r²SCAN predicts that cubic Mo1 Zn4 (Im-3m) has a volume of 21 Å^3/atom. DFT-LDA predicts that rhombohedral ordered In0.2Al0.8P0.8Sb0.2 (R3m) (ε_[11-20] = +3%, uniaxial) has a volume of 23 Å^3/atom. MS-B86bl gives Ni4N (Pm-3m) (+2.4% biaxial strain in the (001) plane) a volume of 10 Å^3/atom. HISS predicts that BaSrPdAg (F-43m) has a volume of 31 Å^3/atom. r2SCAN+D3(BJ) predicts that O1-nickel dioxide (P-3m1) (ε_[1-100] = -1.6%, uniaxial) has a volume of 10 Å^3/atom. GGA-PBEsol gives YAl2N3 (Cmc21) a volume of 12 Å^3/atom. r2SCAN+D3(BJ) predicts that rhombohedral Ba1 N2 Sn2 (R-3m) has a volume of 19 Å^3/atom. HSE predicts that orthorhombic Ni3 S1 (Cmcm) (+4.5% (001) biaxial strain) has a volume of 12 Å^3/atom. r2SCAN+rVV10 predicts that B2 RhIn (-3% (001) biaxial strain) has a volume of 16 Å^3/atom. Measurements on unstrained RhIn (Pm-3m) find a volume of 16.32 Å³/atom (diffraction). GGA-PBEsol gives Hf2Pd3PtAu2 (C222) a volume of 16 Å^3/atom. MACE-MPA-0 (machine-learned potential) gives tetragonal Co1 Ni1 Pt4 (P4/mmm) (ε_[100] = +2.25%, uniaxial) a volume of 14 Å^3/atom. r²SCAN gives lonsdaleite silicon (-1.5% (0001) biaxial strain) a volume of 20 Å^3/atom. In the lab, unstrained Si (Fd-3m) shows a volume of 20.02 Å³/atom (298 K, diffraction). r²SCAN gives orthorhombic ordered Al0.25Ga0.75As0.25Sb0.75 (Pmm2) a volume of 27 Å^3/atom. HSE gives hexagonal Al1 B6 Nb2 (P6/mmm) a volume of 9 Å^3/atom. HSE gives rhombohedral Bi1 Ga5 P4 (R3m) a volume of 22 Å^3/atom. r²SCAN predicts that rhombohedral Al1 Bi1 In1 O6 Sb1 (R3) (2 GPa) has a volume of 13 Å^3/atom.